DFT results

C5H4Cl2OS2 (C2/c, #15) was studied in r2SCAN+D3(BJ), where its bulk modulus B0 equals 12 GPa. Within DFT (PBEsol), TiCo4Pt (F-43m) (-1% biaxial strain in the (111) plane) is found to have a magnetization M of 0.89 μB/atom. Within BLYP, IrVCaGe2 (I-4m2, #119) (remark: doubtful: it includes the strain energy of another functional's geometry) is found to have an enthalpy of formation of -0.44 eV/atom. CuSr2Ge (R3m, #160) was studied in DFT (PBEsol) (remark: doubtful: differences from other cells or methods may come from unequal k-meshes, smearings or other settings), where its modulus of rigidity (Hill average) equals 10.93 GPa, its E_VRH equals 28.20 GPa, its c11 equals 56.18 GPa, its c12 equals 9.28 GPa, its c13 equals 9.56 GPa and its c33 equals 36.27 GPa. Within DFT (r2SCAN), GaAlRu4La4 (C2, #5) (-2.4% biaxial strain in the (100) plane) is found to have a maximum first-shell Ru–neighbour separation r_max of 3.254 Å and a strain along the (100) plane normal of 3.158 %. Within r2SCAN+rVV10, ZnK2Se2 (Ibam, #72) (on the lattice of K2MnSe2) is found to have a computed minimum vertical band gap of 2.567 eV. As measured, unstrained ZnK2Se2 (Ibam) has a band gap of 3.4 eV (powder, diffuse reflectance). C7H5F2NO (P21) (at 2 GPa) was studied in rVV10, where its lowest q = 0 optical phonon frequency ν_opt (minus sign if imaginary) equals 67.47 cm-1. WBi2 (I4/mcm) was studied in rev-vdW-DF2, where its DOS near EF (about ±0.2 eV) equals 0.764 states/eV per atom. Pb4AgAuNi2 (P2/m, #10) was studied in WC (remark: doubtful), where its DOS near EF (about ±0.2 eV) equals 0.601 states/eV per atom. Within SevenNet-l3i5 (machine-learned potential), Ag4Pt5 (I4/m, #87) is found to have a V/N of 16.5 Å^3/atom. Within rVV10, C8H6N2O2Te4 (P-1, #2) is found to have a DOS near EF (about ±0.4 eV) of 0.106 states/eV per atom, a modulus of rigidity (Hill average) of 7.27 GPa, an E_VRH of 18.65 GPa and a Voigt-Reuss-Hill Poisson ratio ν_VRH of 0.282. CuTiHf (Cmmm, #65) was studied in optB88-vdW, where its DOS near EF (about ±0.2 eV) equals 0.616 states/eV per atom. Hg2SnPb2Se5 (I4mm, #107) was studied in PET-OMat-S (machine-learned potential), where its enthalpy of formation equals -0.31 eV/atom. Within DFT (r2SCAN), CuMg3Ba4 (P4/mmm, #123) is found to have a DOS near EF (about ±0.2 eV) of 0.957 states/eV per atom. KNaSrCaI6 (R3) (-2% uniaxial strain along [11-20]) was studied in HSEsol, where its computed bandgap energy equals 4.95 eV. Within DFT (LDA), AuBa2O2Br (R-3m, #166) (remark: doubtful: it includes the strain energy of another functional's geometry) is found to have an enthalpy of formation of -2.25 eV/atom. Within DFT (r2SCAN), InK2CsBr4 (I4/mmm, #139) (at 4 GPa) is found to have a harmonic mean of the directional hole effective masses of 0.339 m₀. RuTa (Cmcm, #63) was studied in OFR2, where its enthalpy of formation equals -0.22 eV/atom. Within TM, Al3Cu6Eu2Ba (C2/m, #12) is found to have a magnetization M of 1.18 μB/atom. AlGa2InAs4 (I-4, #82) was studied in hybrid DFT (HSE06), where its V/N equals 24.1 Å^3/atom. Within PET-MAD-S 1.6+D3(BJ) (machine-learned potential), Bi2OS2 (P4/nmm, #129) (-1.5% biaxial strain in the (001) plane) is found to have a V/N of 21.3 Å^3/atom. Within PBE+U, FeLa3O6 (Cmc21, #36) is found to have a largest local spin magnetic moment μ_spin of 4.160 μ_B. MgSc2SiO6 (R-3) was studied in DFT (PBEsol), where its modulus of rigidity (Hill average) equals 93.00 GPa, its E_VRH equals 231.9 GPa, its c11 equals 337.0 GPa, its c12 equals 131.4 GPa and its c13 equals 54.47 GPa. Within PET-OMat-S (machine-learned potential), Y4LuP5 (I4/m) is found to have a V/N of 22.5 Å^3/atom. Zn2SrO3 (Immm, #71) was studied in DFT (r2SCAN), where its harmonic mean of the directional hole effective masses equals 1.042 m₀. Within DFT (PBEsol), SnGa2Cu2 (P-3m1, #164) (remark: without LO-TO splitting) is found to have a highest Γ-point phonon frequency of 176 cm-1. Within DFT (PBEsol), SmAg2Zn (C2/c) is found to have a shortest distance between silver and a neighbouring atom of 2.628 Å. Within DFT (PBEsol), Al2CuNiRu2 (P4mm, #99) (at 20 GPa) is found to have a V/N of 11.5 Å^3/atom. Within vdW-DF-C09, SnCdN2 (I-42d, #122) is found to have an enthalpy of formation of -0.05 eV/atom. AuK4I2Cl (P-1, #2) was studied in DFT (r2SCAN), where its enthalpy of formation equals -1.50 eV/atom. Ag3PdSc4 (P4/mmm, #123) was studied in hybrid DFT (HSE06), where its lowest q = 0 optical phonon frequency ν_opt (minus sign if imaginary) equals 59.65 cm-1. Within DFT (PBEsol), UAs (Pm-3m, #221) (remark: without LO-TO splitting) is found to have a highest Γ-point phonon frequency of 160 cm-1.